DFT results

InAlP2 [Cm] by PET-MAD-S 1.6 (machine-learned potential) => shear modulus (Hill average) 37.71 GPa, Young's modulus (Hill average) 96.20 GPa, Poisson's ratio (Hill average) 0.276, Vickers hardness (empirical estimate) 5.694 GPa, longitudinal speed of sound in a polycrystal 5.746 km/s, transverse speed of sound in a polycrystal 3.198 km/s
ordered Sn0.5Ge0.5Sb2Te4 [Cm] by PET-MAD-S 1.6+D3(BJ) (machine-learned potential) => shear modulus (Hill average) 17.19 GPa, Young's modulus (Hill average) 43.63 GPa, Poisson's ratio (Hill average) 0.269
ordered Si1.5Ge0.5C [Imm2] by PET-OMAD-S (machine-learned potential) => shear modulus (Hill average) 106.8 GPa, Young's modulus (Hill average) 259.7 GPa
ordered Cd0.5Mg0.375Zn0.125Se0.375Te0.625 [Pm] by PET-OMat-S (machine-learned potential) => shear modulus (Hill average) 14.33 GPa, Young's modulus (Hill average) 38.23 GPa, highest zone-centre vibration of the computed cell 275.5 cm⁻¹, energy of mixing from Cd4Zn4Se3Te5 and Cd4Mg4Se3Te5 in the Pm structure 6.900 meV/atom, Poisson's ratio (Hill average) 0.334, longitudinal speed of sound in a polycrystal 3.481 km/s
NiPtFe [P3m1] by EAM (force field) => shear modulus (Hill average) 47.58 GPa, Young's modulus (Hill average) 130.6 GPa, elastic constant C11 272.3 GPa, elastic constant C12 147.0 GPa, elastic constant C13 108.9 GPa, elastic constant C33 260.9 GPa
NbTiCN [P4/mmm] by PET-MAD-S 1.6 (machine-learned potential) => shear modulus (Hill average) 163.0 GPa, Young's modulus (Hill average) 402.5 GPa, elastic constant C11 451.0 GPa, elastic constant C12 193.2 GPa, elastic constant C13 100.1 GPa, elastic constant C33 586.7 GPa [expt.: NbTiCN (alloy, Fm-3m): Young's modulus 460 GPa (sound velocity)]
Al3InSb4 [P-43m] by PET-OMAD-S+D3(BJ) (machine-learned potential) => shear modulus (Hill average) 27.38 GPa, Young's modulus (Hill average) 70.20 GPa, energy of mixing from InSb and AlSb in the F-43m structure 5.378 meV/atom, Poisson's ratio (Hill average) 0.282, Vickers hardness (empirical estimate) 4.134 GPa, longitudinal speed of sound in a polycrystal 4.324 km/s
Al3Ga2InP6 [P31m] by GFN1-xTB (tight binding) => shear modulus (Hill average) 35.62 GPa, Young's modulus (Hill average) 91.51 GPa, highest zone-centre vibration of the computed cell 374.2 cm⁻¹, energy of mixing from GaAlP2 and InAlP2 in the P3m1 structure -41.13 meV/atom, Poisson's ratio (Hill average) 0.284, Vickers hardness (empirical estimate) 5.379 GPa
Sn3ZrSe2S6 [C2/m] by PET-MAD-S 1.6+D3(BJ) (machine-learned potential) => shear modulus (Hill average) 19.19 GPa, Young's modulus (Hill average) 48.90 GPa, highest zone-centre vibration of the computed cell 342.1 cm⁻¹, energy of mixing from ZrSn3Se8 and ZrSn3S8 in the P-3m1 structure 3.619 meV/atom, Poisson's ratio (Hill average) 0.274
ordered In0.5Al0.25Ga0.25P0.75As0.25 [Cm] by r2SCAN => shear modulus (Hill average) 40.84 GPa, Young's modulus (Hill average) 103.6 GPa, energy of mixing from In2Ga2P3As and In2Al2P3As in the Cmm2 structure 0.988 meV/atom, Poisson's ratio (Hill average) 0.268, Vickers hardness (empirical estimate) 6.166 GPa, longitudinal speed of sound in a polycrystal 5.442 km/s
AlGa2N2As [P3m1] by PET-OMat-S (machine-learned potential) => shear modulus (Hill average) 49.96 GPa, Young's modulus (Hill average) 130.1 GPa, elastic constant C11 172.2 GPa, elastic constant C12 69.62 GPa, elastic constant C13 70.19 GPa, elastic constant C33 225.2 GPa
Sn5Si3 [P-43m] by optB88-vdW => shear modulus (Hill average) 29.14 GPa, Young's modulus (Hill average) 73.04 GPa, highest zone-centre vibration of the computed cell 315.2 cm⁻¹